1. γ-AlTi (P4/mmm), +2.4% biaxial strain parallel to (100): GGA-PBE density of states within about 0.2 eV of the Fermi level 0.930 states/eV per atom, mean Fermi velocity 3.635 10⁵ m/s, energy relative to the unstrained cell 11.26 meV/atom, mean in-plane stress, positive in tension 4.901 GPa
2. β-PbF2: LDA lattice constant a 5.812 Å, density 8.294 g/cm³, mean distance to the nearest neighbour 2.517 Å; vs experiment: a = 5.94 Å, density 7.763 g/cm³ (fluorite, single crystal, 291 K)